TiCu intermetallic [P63/mmc, hexagonal] was studied in rVV10, where its enthalpy of formation equals 0.34 eV per atom. When TiCu (P4/nmm) is measured, the formation enthalpy is -22.2 kJ/mol (powder, calorimetry).

ScFe5Sn2C2 (scandium iron tin carbide) [I4/mmm, tetragonal] was studied in r²SCAN (remark: not the ground state; doubtful: it includes the strain energy of another functional's geometry), where its enthalpy of formation equals 0.06 eV per atom.

yttrium niobate [P-421m, tetragonal] was studied in PW91 (remark: doubtful: it includes the strain energy of another functional's geometry), where its enthalpy of formation equals -3.16 eV per atom.

Within GGA-PBE, InAlPSb [Pmm2, orthorhombic] is found to have an enthalpy of formation of -0.21 eV per atom.

Hf3Nb2Cr3N8 (hafnium niobium chromium nitride) [Pm, monoclinic] was studied in MACE-MPA-0 (machine-learned potential), where its enthalpy of formation equals -1.06 eV per atom.

Within PBEsol+D3, Zn4TeSe3 [P-43m, cubic] is found to have an enthalpy of formation of -0.46 eV per atom.

Fe5Co3Pt2 intermetallic [P4/mmm, tetragonal] was studied in r²SCAN (remark: doubtful: it includes the strain energy of another functional's geometry), where its enthalpy of formation equals -0.24 eV per atom.

Within PBE+D3(BJ), HfSSe [P-3m1, trigonal] (P-3m1 order with 38% unlike pairs) is found to have an enthalpy of formation of -1.51 eV per atom.

A sheet of MoSSe was studied in LDA (remark: doubtful: it includes the strain energy of another functional's geometry), where its enthalpy of formation equals -0.88 eV per atom.

LaAsTe3 [P21/m] was studied in PET-MAD-S 1.6 (machine-learned potential), where its enthalpy of formation equals -0.90 eV per atom.

PtNiSi [P63/mmc] was studied in GGA-PBEsol, where its enthalpy of formation equals -0.54 eV per atom.

Within RPBE, TaNbP2 (tantalum niobium phosphide) [P-6m2, hexagonal] is found to have an enthalpy of formation of -0.95 eV per atom.